DFT results

RPA@r2SCAN run on SrZnO₂ [#123] (remark: doubtful: it includes the strain energy of another functional's geometry) finished: formation energy = -2.19 eV/atom
r²SCAN run on RuCo4Cu3 [Pmmm] (remark: doubtful: it includes the strain energy of another functional's geometry) finished: formation energy = 0.15 eV/atom
PBEsol run on TaFeIrNi [Pmmm] (remark: without LO-TO splitting) finished: highest zone-center phonon = 252 cm-1
PBEsol run on D019 WIr3 [P63/mmc] finished: density of states within about 0.2 eV of the Fermi level = 0.523 states/eV per atom
LDA run on Sr2ZrIrO6 [C2/m] finished: magnetic moment = 0.00 μB/atom
rev-vdW-DF2 run on SnGeBi₄Te₈ [#8], +3% uniaxial strain along [010] finished: energy relative to the unstrained cell = 4.015 meV/atom, uniaxial stress, positive in tension = 1.294 GPa
mBEEF run on Sn₃HfSSe₇ [#8], +1% uniaxial strain along [010] finished: computed smallest direct gap = 0.728 eV
PBEsol run on Ag₃Mn₃VS₈ [#166], on the lattice of Ag3Mn3VSe8 finished: mean distance to the nearest neighbour = 2.525 Å, mean distance from the S site to its first shell of neighbours = 2.631 Å
LDA run on Bi₂STe₂ [#8] finished: volume = 29.4 Å³/atom [measured: Bi2STe2 (R-3m): volume = 32.29 Å³/atom (diffraction)]
r²SCAN run on Y₅ScNi₂Zn₄ [#12], +1% biaxial strain in the (001) plane finished: longest distance from Sc to its first shell of neighbours = 3.501 Å, strain normal to the (001) plane = -0.698 %
PET-OMat-S (machine-learned potential) run on Lu₂Co₂O₃Se₂ [#139] (remark: not the ground state) finished: volume = 15.7 Å³/atom
HSE06+D3 run on C₈H₂₆In₂N₄ [#2] finished: density = 1.875 g/cm³, mean distance to the nearest neighbour = 1.193 Å, lattice constant a = 6.193 Å, lattice constant b = 7.150 Å, lattice constant c = 8.805 Å, mean distance from the In site to its first shell of neighbours = 1.717 Å